ordered In0.25Ga0.75N (Cm) / Boltzmann equation in r2SCAN / share of the lattice thermal conductivity that is tunnelling between modes at 300 K by the Boltzmann equation in r2SCAN: 0.09 % / ratio of the best direction's lattice thermal conductivity to the worst's at 300 K by the Boltzmann equation in r2SCAN: 1.41 / lattice thermal conductivity in its worst direction at 300 K by the Boltzmann equation in r2SCAN: 67.26 W/(m K) / mean width of the phonons, as a share of their frequency, at 300 K by the Boltzmann equation in r2SCAN: 0.28 % / mean lattice thermal conductivity at 300 K by the Boltzmann equation in r2SCAN: 79.30 W/(m K); vs experiment: In0.25Ga0.75N (alloy, P63mc): thermal conductivity 2.8 W/(m K) (film, 608 nm, 295 K, time-domain thermoreflectance)
RaSiO3 (C2/c) / Boltzmann equation in r2SCAN / share of the lattice thermal conductivity that is tunnelling between modes at 300 K by the Boltzmann equation in r2SCAN: 7.38 % / ratio of the best direction's lattice thermal conductivity to the worst's at 300 K by the Boltzmann equation in r2SCAN: 1.36 / lattice thermal conductivity in its worst direction at 300 K by the Boltzmann equation in r2SCAN: 2.11 W/(m K) / mean width of the phonons, as a share of their frequency, at 300 K by the Boltzmann equation in r2SCAN: 2.15 % / mean lattice thermal conductivity in r2SCAN at 300 K: 2.39 W/(m K)
half-Heusler CoSbTi (F-43m) / Boltzmann equation in r2SCAN / share of the lattice thermal conductivity that is tunnelling between modes at 300 K by the Boltzmann equation in r2SCAN: 0.38 % / ratio of the best direction's lattice thermal conductivity to the worst's at 300 K by the Boltzmann equation in r2SCAN: 1.00 / lattice thermal conductivity in its worst direction at 300 K by the Boltzmann equation in r2SCAN: 24.97 W/(m K) / mean width of the phonons, as a share of their frequency, at 300 K by the Boltzmann equation in r2SCAN: 0.39 % / mean lattice thermal conductivity in r2SCAN at 300 K: 24.97 W/(m K); vs experiment: thermal conductivity 19 W/(m K) (polycrystal, 295 K)
F4Sn (I4/mmm) / Boltzmann equation in r2SCAN+rVV10 / share of the lattice thermal conductivity that is tunnelling between modes at 300 K by the Boltzmann equation in r2SCAN: 6.08 % / ratio of the best direction's lattice thermal conductivity to the worst's at 300 K by the Boltzmann equation in r2SCAN: 3.74 / lattice thermal conductivity in its worst direction at 300 K by the Boltzmann equation in r2SCAN: 2.15 W/(m K) / mean width of the phonons, as a share of their frequency, at 300 K by the Boltzmann equation in r2SCAN: 3.09 % / mean lattice thermal conductivity in r2SCAN (with dispersion forces for layers and chains) at 300 K: 6.10 W/(m K)
BaCd2Sb2 (P6_3/mmc) / Boltzmann equation in r2SCAN / share of the lattice thermal conductivity that is tunnelling between modes at 300 K by the Boltzmann equation in r2SCAN: 4.57 % / mean width of the phonons, as a share of their frequency, at 300 K by the Boltzmann equation in r2SCAN: 2.94 %
Mg2O8W3 (Cm) / Boltzmann equation in r2SCAN / share of the lattice thermal conductivity that is tunnelling between modes at 300 K by the Boltzmann equation in r2SCAN: 2.00 % / ratio of the best direction's lattice thermal conductivity to the worst's at 300 K by the Boltzmann equation in r2SCAN: 2.69 / lattice thermal conductivity in its worst direction at 300 K by the Boltzmann equation in r2SCAN: 7.19 W/(m K) / mean width of the phonons, as a share of their frequency, at 300 K by the Boltzmann equation in r2SCAN: 1.20 % / mean lattice thermal conductivity in r2SCAN at 300 K: 14.1 W/(m K)
Br7I3Li2O8W4 (P-1) / Boltzmann equation in r2SCAN+rVV10 / share of the lattice thermal conductivity that is tunnelling between modes at 300 K by the Boltzmann equation in r2SCAN: 10.00 % / mean width of the phonons, as a share of their frequency, at 300 K by the Boltzmann equation in r2SCAN: 2.10 % / mean lattice thermal conductivity in r2SCAN with dispersion forces at 300 K: 3.09 W/(m K)
Si2Te3 (C2/c) / Boltzmann equation in r2SCAN+rVV10 (remark: relaxed again to an a axis 8% shorter than its try's) / share of the lattice thermal conductivity that is tunnelling between modes at 300 K by the Boltzmann equation in r2SCAN: 2.00 % / ratio of the best direction's lattice thermal conductivity to the worst's at 300 K by the Boltzmann equation in r2SCAN: 10.56 / lattice thermal conductivity in its worst direction at 300 K by the Boltzmann equation in r2SCAN: 0.57 W/(m K) / mean width of the phonons, as a share of their frequency, at 300 K by the Boltzmann equation in r2SCAN: 1.00 % / mean lattice thermal conductivity at 300 K by the Boltzmann equation in r2SCAN: 2.42 W/(m K)
Mg2CdO3 (P-3m1) / Boltzmann equation in r2SCAN / share of the lattice thermal conductivity that is tunnelling between modes at 300 K by the Boltzmann equation in r2SCAN: 3.74 % / ratio of the best direction's lattice thermal conductivity to the worst's at 300 K by the Boltzmann equation in r2SCAN: 1.47 / lattice thermal conductivity in its worst direction at 300 K by the Boltzmann equation in r2SCAN: 7.92 W/(m K) / mean width of the phonons, as a share of their frequency, at 300 K by the Boltzmann equation in r2SCAN: 1.88 % / mean lattice thermal conductivity at 300 K by the Boltzmann equation in r2SCAN: 10.41 W/(m K)
ClErS (Pmmn) / Boltzmann equation in r2SCAN+rVV10 / share of the lattice thermal conductivity that is tunnelling between modes at 300 K by the Boltzmann equation in r2SCAN: 2.00 % / ratio of the lattice thermal conductivity in r2SCAN with dispersion forces at 300 K in the best direction to that in the worst: 9.5 / lattice thermal conductivity in its worst direction at 300 K by the Boltzmann equation in r2SCAN: 0.91 W/(m K) / mean width of the phonons, as a share of their frequency, in r2SCAN with dispersion forces at 300 K: 1.5 % / mean lattice thermal conductivity at 300 K by the Boltzmann equation in r2SCAN: 5.54 W/(m K)
Y4C7 (P21/c) / Boltzmann equation in r2SCAN / share of the lattice thermal conductivity that is tunnelling between modes at 300 K by the Boltzmann equation in r2SCAN: 6.51 % / mean width of the phonons, as a share of their frequency, in r2SCAN at 300 K: 1.4 %
K3V5O14 (P31m) / Boltzmann equation in r2SCAN+rVV10 / share of the lattice thermal conductivity that is tunnelling between modes at 300 K by the Boltzmann equation in r2SCAN: 53.72 % / ratio of the best direction's lattice thermal conductivity to the worst's at 300 K by the Boltzmann equation in r2SCAN: 2.35 / lattice thermal conductivity in its worst direction at 300 K by the Boltzmann equation in r2SCAN: 0.62 W/(m K) / mean width of the phonons, as a share of their frequency, at 300 K by the Boltzmann equation in r2SCAN: 7.12 % / mean lattice thermal conductivity in r2SCAN with dispersion forces at 300 K: 1.18 W/(m K)
Al2MgTe4 (I-4) / Boltzmann equation in r2SCAN+rVV10 / share of the lattice thermal conductivity that is tunnelling between modes at 300 K by the Boltzmann equation in r2SCAN: 1.00 % / ratio of the lattice thermal conductivity in r2SCAN with dispersion forces at 300 K in the best direction to that in the worst: 1.3 / lattice thermal conductivity in r2SCAN with dispersion forces at 300 K in the worst direction: 4.62 W/(m K) / mean width of the phonons, as a share of their frequency, in r2SCAN with dispersion forces at 300 K: 0.7 % / mean lattice thermal conductivity at 300 K by the Boltzmann equation in r2SCAN: 5.11 W/(m K)
Cu2Al2Te3Se (C2) / Boltzmann equation in r2SCAN+rVV10 / share of the lattice thermal conductivity that is tunnelling between modes at 300 K by the Boltzmann equation in r2SCAN: 0.78 % / ratio of the best direction's lattice thermal conductivity to the worst's at 300 K by the Boltzmann equation in r2SCAN: 1.09 / lattice thermal conductivity in its worst direction at 300 K by the Boltzmann equation in r2SCAN: 8.02 W/(m K) / mean width of the phonons, as a share of their frequency, at 300 K by the Boltzmann equation in r2SCAN: 1.31 % / mean lattice thermal conductivity in r2SCAN with dispersion forces at 300 K: 8.4 W/(m K)
GeMg2N4Sn (Pmn2_1) / Boltzmann equation in r2SCAN / share of the lattice thermal conductivity that is tunnelling between modes at 300 K by the Boltzmann equation in r2SCAN: 0.33 % / ratio of the best direction's lattice thermal conductivity to the worst's at 300 K by the Boltzmann equation in r2SCAN: 1.40 / lattice thermal conductivity in its worst direction at 300 K by the Boltzmann equation in r2SCAN: 42.26 W/(m K) / mean width of the phonons, as a share of their frequency, at 300 K by the Boltzmann equation in r2SCAN: 0.39 % / mean lattice thermal conductivity at 300 K by the Boltzmann equation in r2SCAN: 52.08 W/(m K) / mean lattice thermal conductivity in r2SCAN at 300 K in grains of 20 nm: 7.3 W/(m K)
alpha-MnTe (P6_3/mmc) / Boltzmann equation in r2SCAN+rVV10 / share of the lattice thermal conductivity that is tunnelling between modes at 300 K by the Boltzmann equation in r2SCAN: 7.73 % / mean width of the phonons, as a share of their frequency, at 300 K by the Boltzmann equation in r2SCAN: 4.08 %
As3PSi2Zn2 (C2) / Boltzmann equation in r2SCAN / share of the lattice thermal conductivity that is tunnelling between modes at 300 K by the Boltzmann equation in r2SCAN: 0.28 % / ratio of the best direction's lattice thermal conductivity to the worst's at 300 K by the Boltzmann equation in r2SCAN: 1.11 / lattice thermal conductivity in its worst direction at 300 K by the Boltzmann equation in r2SCAN: 19.83 W/(m K) / mean width of the phonons, as a share of their frequency, at 300 K by the Boltzmann equation in r2SCAN: 0.65 % / mean lattice thermal conductivity in r2SCAN at 300 K: 20.8 W/(m K)
AlCdSbTe (R3m) / Boltzmann equation in r2SCAN+rVV10 / share of the lattice thermal conductivity that is tunnelling between modes at 300 K by the Boltzmann equation in r2SCAN: 0.47 % / ratio of the best direction's lattice thermal conductivity to the worst's at 300 K by the Boltzmann equation in r2SCAN: 1.40 / lattice thermal conductivity in its worst direction at 300 K by the Boltzmann equation in r2SCAN: 6.47 W/(m K) / mean width of the phonons, as a share of their frequency, at 300 K by the Boltzmann equation in r2SCAN: 1.01 % / mean lattice thermal conductivity at 300 K by the Boltzmann equation in r2SCAN: 8.18 W/(m K)
Au3BiLa3Sb3 (R3m) / Boltzmann equation in r2SCAN / share of the lattice thermal conductivity that is tunnelling between modes at 300 K by the Boltzmann equation in r2SCAN: 14.22 % / mean width of the phonons, as a share of their frequency, at 300 K by the Boltzmann equation in r2SCAN: 5.05 %
NbRhGe (Pnma) / Boltzmann equation in r2SCAN+rVV10 / share of the lattice thermal conductivity that is tunnelling between modes at 300 K by the Boltzmann equation in r2SCAN: 1.60 % / mean width of the phonons, as a share of their frequency, at 300 K by the Boltzmann equation in r2SCAN: 0.84 %
Ag2AlBe6GaO10 (Pm) / Boltzmann equation in r2SCAN / share of the lattice thermal conductivity that is tunnelling between modes at 300 K by the Boltzmann equation in r2SCAN: 1.50 % / mean width of the phonons, as a share of their frequency, in r2SCAN at 300 K: 0.6 %
Cs2CuSTe3V (P-1) / Boltzmann equation in r2SCAN / share of the lattice thermal conductivity that is tunnelling between modes at 300 K by the Boltzmann equation in r2SCAN: 47.08 % / ratio of the best direction's lattice thermal conductivity to the worst's at 300 K by the Boltzmann equation in r2SCAN: 2.50 / lattice thermal conductivity in its worst direction at 300 K by the Boltzmann equation in r2SCAN: 0.16 W/(m K) / mean width of the phonons, as a share of their frequency, at 300 K by the Boltzmann equation in r2SCAN: 6.40 % / mean lattice thermal conductivity in r2SCAN at 300 K: 0.25 W/(m K)
wurtzite ZnO (P63mc) / Boltzmann equation in r2SCAN / share of the lattice thermal conductivity that is tunnelling between modes at 300 K by the Boltzmann equation in r2SCAN: 0.19 % / ratio of the best direction's lattice thermal conductivity to the worst's at 300 K by the Boltzmann equation in r2SCAN: 1.14 / lattice thermal conductivity in its worst direction at 300 K by the Boltzmann equation in r2SCAN: 46.57 W/(m K) / mean width of the phonons, as a share of their frequency, at 300 K by the Boltzmann equation in r2SCAN: 0.77 % / mean lattice thermal conductivity at 300 K by the Boltzmann equation in r2SCAN: 48.80 W/(m K); vs experiment: thermal conductivity 60 W/(m K) (ceramic, 298 K, 0.5% porosity)
BeGeN2 (Pmc2_1) / Boltzmann equation in r2SCAN / share of the lattice thermal conductivity that is tunnelling between modes at 300 K by the Boltzmann equation in r2SCAN: 0.00 % / ratio of the best direction's lattice thermal conductivity to the worst's at 300 K by the Boltzmann equation in r2SCAN: 1.98 / lattice thermal conductivity in its worst direction at 300 K by the Boltzmann equation in r2SCAN: 64.32 W/(m K) / mean width of the phonons, as a share of their frequency, at 300 K by the Boltzmann equation in r2SCAN: 0.20 % / mean lattice thermal conductivity in r2SCAN at 300 K: 86.9 W/(m K)